Task: estimate the rev-vdW-DF2 result for CdO in Fm-3m (+2% biaxial strain in the (001) plane, other dimensions held).
Answer: DOS near EF (about ±0.2 eV) 0.254 states/eV per atom, average band velocity magnitude at EF 2.128 10⁵ m/s, ΔE vs. the undeformed cell 8.889 meV/atom and mean biaxial stress (tension positive) 5.285 GPa

Q: What does AM05 give for monoclinic ordered Sr0.5Ba0.5O2 in C2/m?
A: The Debye temperature ΘD from the average sound velocity is 354.4 K.

Q: What does PBEsol give for tetragonal ordered LaCd0.5Zn0.5SbO in P-4m2?
A: The formation energy from the elements is -1.77 eV/atom.

Q: What does DD-r2SCANH give for orthorhombic BeSiN2 in Pna21 (-1.5% biaxial strain in the (010) plane, other dimensions held)?
A: The calculated minimum direct band gap is 7.635 eV.

Q: What does SevenNet-l3i5 (machine-learned potential) give for hexagonal Co3N (-1.5% biaxial strain parallel to (11-20))?
A: The V/N is 9.8 Å3/atom.

Task: estimate the PBEsol+DMFT result for tetragonal Ag2MnGeSe4 in I-42m.
Answer: largest screened d-shell local moment in the paramagnetic phase 4.802 μ_B and max. instantaneous d moment 4.823 μ_B

Task: estimate the r2SCAN result for RhPtAl2 in P4/mmm.
Answer: DOS near EF (about ±0.2 eV) 0.255 states/eV per atom and average band velocity magnitude at EF 8.522 10⁵ m/s

Q: What does HSE06 give for hexagonal YTa7O19 in P-6c2 (+1% biaxial strain parallel to (0001))?
A: The calculated minimum direct band gap is 4.813 eV.

Task: estimate the PBEsol result for tetragonal Gd3S2F4 in I4/mmm (uniaxial strain ε = +1.5% along [001]).
Answer: V/N 16.2 Å3/atom

Task: estimate the LDA result for cubic WRu in Pm-3m (constrained to the TiRu lattice).
Answer: DOS near EF (about ±0.2 eV) 1.903 states/eV per atom, average band velocity magnitude at EF 3.541 10⁵ m/s, elastic stiffness coefficient c11 39.20 GPa, elastic stiffness coefficient c12 593.1 GPa, elastic stiffness coefficient c44 121.7 GPa and highest spin moment of any atom 0.000 μ_B

Task: estimate the SevenNet-0 (machine-learned potential) result for tetragonal Ti5Co4Pt in P4/mmm.
Answer: bulk modulus 164 GPa

Task: estimate the PBEsol result for trigonal Ni2Cu in P-3m1 (+1.5% biaxial strain parallel to (0001)).
Answer: μ_orb of the most magnetic element 0.040 μ_B, ΔE vs. the undeformed cell 6.080 meV/atom and mean biaxial stress (tension positive) 5.807 GPa

Q: What does SevenNet-l3i5 (machine-learned potential) give for cubic LiIn7 in Fm-3m?
A: The modulus of rigidity (Hill average) is 1.18 GPa, the Hill-averaged Young's modulus is 3.50 GPa, the elastic stiffness coefficient c11 is 34.39 GPa, the elastic stiffness coefficient c12 is 30.97 GPa, the elastic stiffness coefficient c44 is 0.92 GPa and the isotropic Poisson ratio (VRH) is 0.482.

Q: What does PBEsol give for monoclinic Ba4Zn2N2AsP in Pm?
A: The formation energy from the elements is -0.78 eV/atom.

Task: estimate the PBEsol result for orthorhombic In2Se in Fmm2.
Answer: DOS near EF (about ±0.2 eV) 0.350 states/eV per atom and average band velocity magnitude at EF 7.064 10⁵ m/s

Task: estimate the HSE12 result for monoclinic Hf2ZrSe4Te2 in C2/m.
Answer: calculated electronic band gap 0.62 eV

Q: What does PBEsol give for hexagonal InBi2 in P6/mmm?
A: The V/N is 29.9 Å3/atom.

Q: What does HSE12 give for rhombohedral Rb2KCu3As2 in R-3m?
A: The calculated minimum direct band gap is 2.330 eV and the optical transition energy (median) is 4.525 eV.

Task: estimate the PBEsol result for orthorhombic Cs3AuGe4 in Pmmn (-1.2% biaxial strain parallel to (001)).
Answer: V/N 34.4 Å3/atom
When unstrained Cs3AuGe4 (Pmmn) is measured, the volume is 35.69 Å³/atom (diffraction).

Task: estimate the r2SCAN+D3(BJ)-ATM result for C6H4BrNO in P21/c.
Answer: V/N 11.9 Å3/atom
When it is measured, the volume is 12.52 Å³/atom (290 K, diffraction).

Task: estimate the HSE06 result for rhombohedral Ca2Ni3Ga in R-3m.
Answer: V/N 16.3 Å3/atom

Q: What does HSE06 give for tetragonal NiAl2B2 in P4/mbm?
A: The formation energy from the elements is -0.19 eV/atom.

Task: estimate the SCAN+rVV10 result for rhombohedral Mn2O3 in R-3 (-2% biaxial strain parallel to (0001)).
Answer: net magnetic moment μ 1.60 μB per atom

Q: What does WC give for MgTiO3 in R32 (R32 order with 75% unlike pairs) (remark: doubtful: it includes the strain energy of another functional's geometry)?
A: The relative energy vs. the R-3 ordering with 25% heteroatomic pairs is 59.00 meV/atom.